Ta₄Au (No. 69) was studied in PET-OMat-S (machine-learned potential), where its average volume per atom equals 18.0 Å3/atom.

Pd₃Bi (No. 139) was studied in PBEsol, where its average volume per atom equals 16.9 Å3/atom.

Within HSE06, MgAg₂ZrSe₄ (No. 82) (lattice parameters set to MgAg₂TiSe₄ values) is found to have a calculated VBM–CBM gap of 2.56 eV.

VFe₂Sn₃ (No. 65) was studied in PET-OMat-S (machine-learned potential), where its compression modulus equals 76 GPa.

Cs₂PdHg₂Cl₈ (No. 12) was studied in r2SCAN (remark: doubtful), where its directional harmonic mean hole mass ⟨1/m_h*⟩⁻¹ equals 4.857 m_e.

SnSiFe₆Ge₄ (No. 191) was studied in MACE-MPA-0 (machine-learned potential), where its average volume per atom equals 14.7 Å3/atom.

Au₃Cu (No. 59) ((001) in-plane biaxial strain of -0.8%) was studied in HSE06 (remark: doubtful: the k-mesh, or the interpolation on it, may be too coarse), where its density of states N(E) averaged over approximately E_F ± 0.2 eV equals 0.243 states/eV per atom.

Within GFN1-xTB (tight binding), Ir7Cd (Fm-3m) is found to have a polycrystalline longitudinal sound velocity of 4.046 km/s, a transverse wave speed c_T in a polycrystalline solid of 2.211 km/s and a Debye temperature from elastic wave velocities of 294.2 K.

Within HSE06, Yb₄Bi₂O (No. 139) (remark: 4f levels left out) is found to have a calculated direct gap E_g,dir of 1.438 eV and a median optical transition energy E_med of 4.218 eV.

Within PBEsol, Co₃Cu (No. 187) is found to have a total magnetic moment per atom of 1.16 Bohr magnetons per atom.

Within HSE06+D3, C34H54S2 (P-1) is found to have an average volume per atom of 8.2 Å3/atom. Experimentally, C34H54S2 (P-1) has a volume of 8.61 Å³/atom (200 K, diffraction).

Within HSEsol, Ba2YAgO4 (P4/mmm) (at 10 GPa) is found to have an average volume per atom of 17.8 Å3/atom.

CsCN₅O₂ (No. 9) was studied in GW (G0W0 from PBE), where its calculated direct gap E_g,dir equals 6.447 eV.

Within SevenNet-0 (machine-learned potential), Hf₂Pd₃Ag (No. 99) is found to have an average volume per atom of 17.6 Å3/atom.

Rh3Co (Pm-3m) (+1.5% uniaxial strain along [110], other dimensions held) was studied in PBEsol, where its average distance from each atom to its closest neighbor equals 2.632 Å, its shortest Rh nearest-neighbour distance equals 2.632 Å and its maximum first-shell bond length around rhodium equals 2.672 Å.

Within r2SCAN, KRhS2 (R3m) is found to have a directional harmonic mean hole mass ⟨1/m_h*⟩⁻¹ of 1.374 m_e, an isotropic shear modulus μ (Hill approximation) of 38.21 GPa, an E_VRH of 97.34 GPa, an elastic tensor component C11 of 143.1 GPa and an elastic tensor component C12 of 53.84 GPa.